DFT results

AlB2-type ZrB$_{2}$ in P6/mmm, at 2.5 GPa; PET-OMAD-S (machine-learned potential); volume 10.0 Å³ per atom [experiment: ZrB2 (P6/mmm) at ambient pressure: volume 10.18 Å³/atom (diffraction)]
B2 NiAl in Pm$\bar{3}$m; PBEsol; volume 11.7 Å³ per atom [experiment: volume 11.96 Å³/atom (diffraction)]